First-principles data

formula  symmetry  case  theory  remark  result  expt.
tetragonal vanadyl arsenate (VAsO$_{5}$)  P4/nmm  on the lattice of VPO5  r²SCAN+D3(BJ)  -  strong optical absorption onset E$_{onset}$ at 10 μm⁻¹ 3.227 eV; reflectance at 589 nm 17.10 %; real refractive index (589 nm) 2.410; absorption index k at 589 nm 0.000; real refractive index (193 nm) 2.030; absorption index k at 193 nm 1.587  -
triclinic silica (SiO$_{2}$)  P1  -  Tersoff (force field)  -  volume per atom 18.6 Å³/atom  volume = 14.74 Å³/atom (diffraction)
tetragonal InNi$_{2}$Cu$_{2}$Sc  P$\bar{4}$m2  -  PET-OMat-S (machine-learned potential)  without LO-TO splitting  highest Γ-point phonon frequency 315 cm⁻¹  -
orthorhombic Cu$_{2}$MgSiSe$_{4}$  Pmn2$_{1}$  -0.5% uniaxial strain along [010]  hybrid DFT (HSE06)  -  calculated minimum direct energy gap 2.156 eV  -
monoclinic PdMoTe$_{4}$  P2$_{1}$/c  -  LAK  -  mean density of states in a window of roughly ±0.4 eV centred on E$_{F}$ 0.581 states/eV per atom  -
GaNbO4  C2/m  +3% biaxial strain in the (001) plane  vdW-DF-C09  -  calculated bandgap energy 3.43 eV  -
trigonal PdCr$_{2}$Se$_{6}$  P$\bar{3}$1m  at 2 GPa  DFT (LDA)  -  mean density of states in a window of roughly ±0.2 eV centred on E$_{F}$ 0.523 states/eV per atom; spin polarisation in the vicinity of the Fermi level 56.75 %; highest spin magnetic moment among all atomic sites 2.220 Bohr magnetons  -
orthorhombic W$_{2}$NbTa  Pmmm  +3% biaxial strain in the (001) plane  hybrid DFT (HSE06)  -  mean density of states in a window of roughly ±0.2 eV centred on E$_{F}$ 0.553 states/eV per atom; average Fermi velocity 7.978 10⁵ m/s  -
tetragonal Cd$_{4}$SSe$_{3}$  P4/mmm  -  DFT (r2SCAN)  doubtful: it includes the strain energy of another functional's geometry  heat of formation -0.65 eV atom⁻¹  -
monoclinic Ga$_{2}$In$_{3}$As$_{2}$Sb$_{3}$  C2  -  PET-MAD-S 1.6 (machine-learned potential)  -  volume per atom 29.8 Å³/atom  -
α-Zn3P2  P42/nmc  +2.4% uniaxial strain along [001], other dimensions held  DFT-PBEsol  -  E$_{strained}$ − E$_{unstrained}$ 3.240 meV/atom; longitudinal stress in uniaxial tension (+) or compression (−) 2.841 GPa  -
orthorhombic PtV$_{3}$Nb$_{2}$  Cmmm  -  DFT-PBEsol  -  mean density of states in a window of roughly ±0.2 eV centred on E$_{F}$ 0.875 states/eV per atom  -